Crystal & Space group & System & Method & Remark & Result & expt. \\
\hline
orthorhombic Mo$_{2}$SbP & Pmn2$_{1}$, no. 31 & - & DFT (PBEsol) & - & lowest q = 0 optical phonon frequency ν$_{opt}$ (minus sign if imaginary) 91.63 cm⁻¹; EPC constant λ 0.617; electron mean free path at 300 K 2.821 nm & - \\
rhombohedral PdAu$_{2}$Sn$_{4}$ & R$\bar{3}$m, no. 166 & - & optB88-vdW & - & volume 24.8 A^3/atom & - \\
monoclinic Ga$_{3}$AlSbAs$_{3}$ & Pm, no. 6 & - & r2SCAN+rVV10 & - & volume 24.0 A^3/atom & - \\
tetragonal BaIn$_{4}$Ge$_{2}$Si & P4/mmm, no. 123 & - & PBEsol+D3(BJ) & - & electronic DOS in a window of about ±0.2 eV centered on the Fermi energy 0.443 states/eV per atom & - \\
MoSi2-type Ti2Pd & I4/mmm & -2.25% uniaxial strain along [100] & DFT-LDA & - & lowest q = 0 optical phonon frequency ν$_{opt}$ (minus sign if imaginary) 160.3 cm⁻¹ & - \\
rhombohedral Rb$_{2}$YGaBr$_{6}$ & R$\bar{3}$, no. 148 & - & DFT (PBEsol) & - & lowest q = 0 optical phonon frequency ν$_{opt}$ (minus sign if imaginary) 15.18 cm⁻¹; orientationally averaged electronic relative permittivity ε$_{r}$,∞ 3.650; directionally averaged long-wavelength refractive index 1.911; optical birefringence (extraordinary minus ordinary) -0.035 & - \\
orthorhombic K$_{2}$MgH$_{3}$F & Immm, no. 71 & - & LMBJ & - & directionally averaged hole effective mass (harmonic mean) 3.284 m_0 & - \\
hexagonal WSi2 & P6222 & -1% biaxial strain in the (10-10) plane & HSE06 hybrid DFT & - & calculated VBM–CBM gap 0.34 eV & WSi2 (hexagonal, P6222): band gap 0.4 eV (film, resistivity vs temperature) \\
trigonal W$_{2}$RhCuAl$_{8}$ & P312, no. 149 & - & MS-B86bl & - & electronic DOS in a window of about ±0.4 eV centered on the Fermi energy 0.505 states/eV per atom & - \\
trigonal AlBPSb & P3m1, no. 156 & - & SevenNet-l3i5 (machine-learned potential) & - & formation enthalpy -0.06 eV atom⁻¹ & - \\
rhombohedral BSe & R$\bar{3}$m, no. 166 & - & HSE06+D3(BJ) & doubtful: it includes the strain energy of another functional's geometry & formation enthalpy -0.24 eV atom⁻¹ & - \\
CdZn5O6 & Pmm2 & - & r2SCAN meta-GGA & - & lowest q = 0 optical phonon frequency ν$_{opt}$ (minus sign if imaginary) 52.43 cm⁻¹; lattice thermal conductivity (κ$_{xx}$ + κ$_{yy}$ + κ$_{zz}$)/3 at 300 K 16.22 W m-1 K-1; isotropic average of the lattice thermal conductivity tensor at 300 K in the absence of isotopic disorder 17.30 W m-1 K-1 & - \\
Hf2ZrInC & P4/mmm & - & PET-OMat-S (machine-learned potential) & - & K$_{0}$ 137 GPa & - \\
cubic ScNi$_{5}$ & F$\bar{4}$3m, no. 216 & +0.8% biaxial strain in the (111) plane & r2SCAN meta-GGA & without LO-TO splitting & ω$_{max}$(Γ) 395 cm⁻¹ & - \\
triclinic Cu$_{2}$ZnGeSe$_{2}$STe & P1, no. 1 & - & r2SCAN meta-GGA & - & average distance d$_{avg}$ from Se to the 4 nearest atoms 2.437 Å & - \\
cubic IrCoAl$_{2}$ & Fm$\bar{3}$m, no. 225 & - & optB88-vdW & - & volume 12.9 A^3/atom & - \\
o-Zr$_{3}$N$_{4}$ & - & - & Hartree-Fock+SOC & - & volume 12.8 A^3/atom & Zr3N4 (I-43d): volume 10.94 Å³/atom (diffraction) \\
hexagonal Li$_{2}$Ba$_{2}$SbBi & P$\bar{6}$m2, no. 187 & - & r2SCAN meta-GGA & - & calculated lowest direct bandgap 1.175 eV & - \\
monoclinic SnZr$_{2}$Se$_{3}$Te$_{3}$ & Cm, no. 8 & - & DFT (PBEsol) & doubtful: it includes the strain energy of another functional's geometry & formation enthalpy -0.76 eV atom⁻¹ & - \\
Ta2Ti2MoP5 & P-6m2 & - & PET-OMat-S (machine-learned potential) & - & formation enthalpy -0.91 eV atom⁻¹ & - \\
orthorhombic MnNiO$_{2}$ & Cmmm, no. 65 & - & r2SCAN meta-GGA & doubtful & magnetic moment 1.23 Bohr magnetons per atom & - \\
tetragonal Pd$_{3}$FeAg$_{2}$ & P4/mmm, no. 123 & - & r2SCAN meta-GGA & - & magnetic moment 0.66 Bohr magnetons per atom & - \\
Ge2SSe2Te & P3m1 & - & optB86b-vdW & - & calculated VBM–CBM gap 0.00 eV & - \\
monoclinic MgGa$_{2}$GeN$_{4}$ & Pm, no. 6 & - & DFT-LDA & doubtful: it includes the strain energy of another functional's geometry & formation enthalpy -0.73 eV atom⁻¹ & - \\